Crystal	Symmetry	Case	Theory	Volume per atom [A^3/atom]	observed
HfO2 (hafnium dioxide)	P42/nmc	-	revPBE	11.6	HfO2 (P21/c): volume = 11.53 Å³/atom (diffraction)
Sr6CN2Te	P4/mmm	P = 1.5 GPa	DFT-PBEsol	24.6	-
CrFeB8	P2/m	uniaxial strain ∥ [100]: +3%	DFT-PBEsol	7.3	-
CdPbS2	Pmmn	-	PET-MAD-S 1.6 (machine-learned potential)	23.4	-
TaMo3S8	Imm2	-	DFT (LDA)	17.1	-
Sr2HfSnO6	I4/m	-	DFT-PBEsol	13.4	-
LuS2	P4/nmm	-	SevenNet-l3i5 (machine-learned potential)	18.7	-
Cd2ZnO3	C2/m	-	DFT (LDA)	12.9	-